DFT results

Q: What does HSE06+D3(BJ) give for Nb4ZrS9Te (space group P3m1)?
A: The elastic stiffness constant C33 is 74.48 GPa, the elastic stiffness constant C44 is 27.09 GPa and the Poisson's ratio νH in the Hill approximation is 0.207.

Task: estimate the r2SCAN+D3(BJ) result for Y₂Cl₂I₃Br (space group P1) (remark: without LO-TO splitting).
Answer: highest Γ-point phonon frequency 258 cm-1

Q: What does PET-MAD-S 1.6 (machine-learned potential) give for ZrSi₂O₆ (space group P3̄1m)?
A: The bulk modulus is 252 GPa.

Q: What does r2SCAN+rVV10 give for Cu2Sb-type manganese aluminum germanide?
A: The volume per atom is 14.7 Å³ per atom.
As measured, MnAlGe (P4/nmm) has a volume of 15.15 Å³/atom (diffraction).